First-principles data

| formula | symmetry | system | method | remark | result | expt. |
|---|---|---|---|---|---|---|
| Cu2CoSnS4 | Fmm2 | biaxial ε∥ = -1%, (001) plane | SCAN | - | largest on-site spin moment 2.203 Bohr magnetons | - |
| Ga3AlN4 | P3m1 | -1% uniaxial strain along [0001] | PBE | - | E(ε) − E(0) 1.229 meV atom⁻¹; tension-positive uniaxial stress -3.312 GPa | - |
| BiTaC2 | P63mc | - | r2SCAN+D3(BJ) | - | E_f 0.61 eV atom⁻¹ | - |
| ScNbSe2Te2 | - | sheet | PBE | - | DOS near EF (about ±0.2 eV) 0.359 states/eV per atom | - |
| Na4SeSO8 | F222 | uniaxially strained by -3.6% along [100] | r2SCAN+D3(BJ) | doubtful | hole conductivity effective mass (directional harmonic mean) 4.369 mₑ | - |
| TaPt3S6Se2 | P2/m | biaxial ε∥ = -2%, (100) plane | PBE+D3(BJ) | - | E(ε) − E(0) 6.700 meV atom⁻¹; average in-plane stress (tensile positive) -2.707 GPa | - |
| Ag2NiGeO4 | Pmm2 | +2% biaxial strain parallel to (001), zero out-of-plane strain | PET-OMat-S (machine-learned potential) | doubtful: it relaxed to a cell whose proportions differ from the given one's by over 8% | E(ε) − E(0) 9.137 meV atom⁻¹; average in-plane stress (tensile positive) 5.831 GPa | - |
| ordered SrHf0.5Zr0.5O3 | P4/mmm | pressurized to 6 GPa | PET-OMat-S (machine-learned potential) | - | elastic modulus C44 78.67 GPa | - |
| RbO3I | R3m | - | PBE | - | calculated VBM–CBM gap 2.84 eV | optical gap = 4.0 eV (at an unstated temperature) |
| PdAg2Cu3Sn2 | Pm | uniaxially strained by -1.6% along [100] | PBE | - | length of lattice vector a 4.981 angstrom; length of lattice vector b 4.618 angstrom; unit-cell edge length c 5.725 angstrom; theoretical density 9.461 g/cm3; ⟨dNN⟩ 2.765 angstrom; minimum first-shell distance around Pd 2.787 angstrom | - |
| enargite Cu3AsS4 | - | +1.5% biaxial strain parallel to (001), zero out-of-plane strain | PBEsol | - | E(ε) − E(0) 4.467 meV atom⁻¹; average in-plane stress (tensile positive) 2.771 GPa | - |
| NaAgTaNbO6 | R3 | - | MACE-MPA-0 (machine-learned potential) | - | K0 77 GPa | - |
| Ga5AlP3As3 | Pmm2 | uniaxially strained by -1% along [001] | HSE06@PBE | - | calculated VBM–CBM gap 1.90 eV | - |
| InGaAlP3 | P3m1 | - | PBE | - | volume per atom 22.6 A^3/atom | - |
| GeSi3 | Cmcm | - | LDA | - | transverse acoustic velocity vT in polycrystalline form 4.446 km s⁻¹; θD from elastic constants 538.6 K | - |
| half-Heusler YNiBi | F-43m | biaxial ε∥ = -1.5%, (001) plane | PET-OMAD-S (machine-learned potential) | - | E(ε) − E(0) 6.378 meV atom⁻¹; average in-plane stress (tensile positive) -3.226 GPa | - |
| GaAl2BN4 | Pm | - | PET-OMat-S (machine-learned potential) | without LO-TO splitting | highest Γ-point phonon frequency 902 cm⁻¹ | - |
| MnFe2Pd4Pt5 | Pmm2 | +1% uniaxial strain along [010] | PBEsol | - | net spin moment 1.09 μB/atom | - |
| In3GaTeSe3 | P3m1 | - | PBE+D3(BJ) | - | length of lattice vector a 4.046 angstrom; unit-cell edge length c 16.54 angstrom; theoretical density 5.514 g/cm3; ⟨dNN⟩ 2.653 angstrom; minimum first-shell distance around In 2.618 angstrom; largest In–ligand distance in the first coordination shell 2.791 angstrom | - |
| ordered In0.25Al0.75 | P-6m2 | with the lattice vectors of CdAl3 | PBEsol | - | frequency of the lowest Γ-point optical mode (negative values denote imaginary frequencies) 44.63 cm⁻¹ | - |
| ordered MoS0.5Se1.5 | P-6m2 | - | MS2 | - | calculated VBM–CBM gap 0.43 eV | - |
| Ni2N2O7 | C2/m | - | PBE+U | - | volume per atom 9.5 A^3/atom | - |
| Hf3SnO8 | P-4m2 | - | HSE06 | - | calculated direct band gap 4.261 eV | - |
| BaSrHfTiO6 | P42/mmc | - | PBEsol | - | calculated direct band gap 2.421 eV | - |
| Ga2SeS | P-6m2 | -3.6% biaxial strain in the (0001) plane | r2SCAN+rVV10 | doubtful: two programs disagree under rev-vdW-DF2 | effective mass of electrons 0.45 mₑ | - |
| Sr2HfTiO6 | Amm2 | - | PBEsol | - | effective mass of electrons 2.22 mₑ | - |
| MnFe2Ni3 | C2/m | - | MEAM (force field) | without LO-TO splitting | highest Γ-point phonon frequency 276 cm⁻¹ | - |
| W3VS5Se3 | P3m1 | - | LDA | - | DOS near EF (about ±0.4 eV) 0.237 states/eV per atom; degree of spin polarisation around EF -5.22 %; largest on-site spin moment 0.515 Bohr magnetons | - |
| HfGeO4 | Cmmm | - | GW (G0W0@PBEsol) | - | calculated VBM–CBM gap 3.43 eV | - |
| IrCo2Cu2Al10 | P4mm | biaxial ε∥ = +1%, (001) plane | RPBE | - | DOS near EF (about ±0.4 eV) 0.459 states/eV per atom; E(ε) − E(0) 1.565 meV atom⁻¹; average in-plane stress (tensile positive) 1.649 GPa | - |
| Hf3S4Se2 | P-3m1 | strained +0.75% in shear between [0001] and [1-100] | SevenNet-l3i5+D3(BJ) (machine-learned potential) | - | E(ε) − E(0) 0.060 meV atom⁻¹; shearing stress (τ) 0.114 GPa | - |
| SnSe2 | Fd-3m | - | PBEsol | - | volume per atom 26.4 A^3/atom | SnSe2 (P-3m1): volume = 25.64 Å³/atom (diffraction) |